First-principles data

compound & symmetry & system & functional & remark & result & experimental value \\
\hline
ZnN2F2 & C2/m & at 2 GPa & r2SCAN+D3(BJ) & - & lowest optical phonon at the zone centre (negative if imaginary) 78.92 cm⁻¹ & - \\
Cr4Ru & I4/m & - & PET-OMAD-S (machine-learned potential) & - & volume 12 Å³/atom & - \\
Mg2SSe & P-4m2 & - & QSGW & - & computed band gap 5.1 eV & - \\
GeO2 & I41/amd & - & AM05 & without LO-TO splitting & highest zone-center phonon 794 cm-1 & GeO2 (rutile-type, P42/mnm): highest zone-centre phonon = 873 cm⁻¹ (300 K, micro-Raman spectroscopy) \\
chalcopyrite MgSiAs2 & - & - & SCAN+rVV10 & doubtful: it includes the strain energy of another functional's geometry & formation energy -0.4 eV/atom & - \\
CsRbAu2Br2F4 & Cm & - & GGA-PBEsol & - & volume 27 Å³/atom & - \\
zinc-blende BeSe & F-43m & +0.5% equibiaxial strain in (001) & DFT-LDA & - & mean electronic relative permittivity 6.108; long-wavelength refractive index (mean over directions) 2.471; birefringence (extraordinary less ordinary index) -0.008 & unstrained BeSe (F-43m): electronic permittivity = 6.1 \\
W5Fe & P4/mmm & - & MACE-MPA-0 (machine-learned potential) & - & lowest optical phonon at the zone centre (negative if imaginary) 73.19 cm⁻¹ & - \\
Ba2HfTiRh2P4 & C222 & - & GGA-PBEsol & - & formation energy -1.1 eV/atom & - \\
IrAuSn4 & P4/mmm & - & optB88-vdW & - & density of states within about 0.4 eV of the Fermi level 0.460 states/eV per atom & - \\
Ag3Cu2 & C2/m & - & r2SCAN+SOC & - & volume 15 Å³/atom & - \\
SiC & P42/mnm & - & SCAN & - & volume 11 Å³/atom & SiC (24-layer polytype, R3m): volume = 10.37 Å³/atom (diffraction) \\
ScInAlN3 & P3m1 & -1% equibiaxial strain in (0001) & OFR2 & - & energy relative to the unstrained cell 3.615 meV/atom; mean in-plane stress, positive in tension -5.214 GPa & - \\
YScNb2O8 & I-4 & - & r2SCAN+D3(BJ)-ATM & - & electron effective mass 3.25 m_e & - \\
LaNi2B2C & I4/mmm & - & PBEsol+DMFT & - & largest lasting moment of a d shell in the paramagnet 0.066 μB; largest instantaneous moment of a d shell 1.029 μB; mass enhancement of the quasiparticles 1.192 & - \\
Ti3TaC & Pm-3m & - & TM & - & formation energy -0.3 eV/atom & - \\
fcc Ag & - & under uniaxial strain of +0.8% in the [111] direction & v2-sregTM & - & resistivity times mean free path, ρλ (in the basal plane) 8.559 10⁻¹⁶ Ω m²; resistivity times mean free path, ρλ (along c) 8.634 10⁻¹⁶ Ω m² & - \\
AlSiP & P3m1 & -1.5% equibiaxial strain in (0001) & GW (G0W0 from PBE) & - & computed band gap 1.5 eV & - \\
BSi2As & I-42d & -0.5% equibiaxial strain in (100) & r2SCAN+SOC & - & volume 16 Å³/atom & - \\
Se2Br & C2/m & - & HSE06+D3(BJ) & - & volume 26 Å³/atom & - \\
MgB2GeN4 & I-42m & - & r²SCAN & - & volume 8 Å³/atom & - \\
Zr4SbC2As & P-6m2 & - & GGA-PBEsol & - & resistivity at 300 K 45 μΩ cm & - \\
HfPtSi & Imm2 & - & MACE-MPA-0 (machine-learned potential) & - & volume 17 Å³/atom & HfPtSi (Pnma): volume = 15.91 Å³/atom (diffraction) \\
CaMn2P2 & P-3m1 & uniaxially strained by +1.5% along [0001], zero transverse strain & SevenNet-l3i5 (machine-learned potential) & without LO-TO splitting & highest zone-center phonon 350 cm-1 & - \\